Nb2GeC MAX phase (P63/mmc): theory against experiment

Lattice constant a. Calculations give 3.262 Å with DFT-r2SCAN. Experiment gives 3.232 Å (293 K, powder XRD).

Band gap. Calculations give 0.00 eV with DFT-PBEsol, 0.00 eV with LAK, 0.00 eV with optB88-vdW, 0.00 eV with PBEsol+DMFT, 0.00 eV with rVV10, 0.00 eV with WC, 0.00 eV with HSE03, 0.00 eV with DFT-HSE06, 0.00 eV with DFT-r2SCAN, 0.00 eV with TPSS, 0.00 eV with DFT (LDA), 0.00 eV with LDA (VWN), 0.00 eV with DFT-PBE and 0.00 eV with r2SCAN+rVV10. Measurements give 0 eV (a metal, no gap).

Lattice constant c. Calculations give 12.47 Å with DFT-r2SCAN. Experiment gives 12.591 Å (293 K, powder XRD) and 12.82 Å.